Formula, Space group, Theory, Result, expt.
zinc-blende HgSe, F-43m, PBE, formation energy from the elements -0.21 eV/atom, formation enthalpy = -43.3 kJ/mol
half-Heusler NiYSb, -, HSEsol, calculated smallest valence-to-conduction band separation at the same k-point 1.57 eV, -
Sb2O5, C2/c, vdW-DF3-opt2, formation energy from the elements -1.36 eV/atom, formation enthalpy = -234 kcal/mol (298 K)
CsCl-type AgLa, "Pm3̄m, no. 221", r2SCANh, cell parameter a 3.825 Å, "a = 3.814 Å (CsCl type, polycrystal, 298 K, X-ray diffraction)"
Heusler MnRu₂Si, -, r2SCAN+rVV10, formation energy from the elements -0.58 eV/atom, -
CaSiN2, Pbca, HSEsol, cell parameter a 5.087 Å; cell parameter along the b axis 10.124 Å; lattice parameter c 14.704 Å, "a = 5.123, b = 10.207, c = 14.823 Å (150 K, X-ray diffraction, on the paper's own axes)"
B3 BeTe, -, "PET-MAD, Reuss's bound at 300 K, on a structure that the potential relaxed and DFT didn't", bulk modulus 53 GPa, "bulk modulus = 66.8 GPa (zinc blende (B3), powder, 300 K)"
tetragonal TlS, "I4/mcm, no. 140", r2SCAN+rVV10, formation energy from the elements -0.33 eV/atom, formation enthalpy = -52.72 kJ/mol (298 K)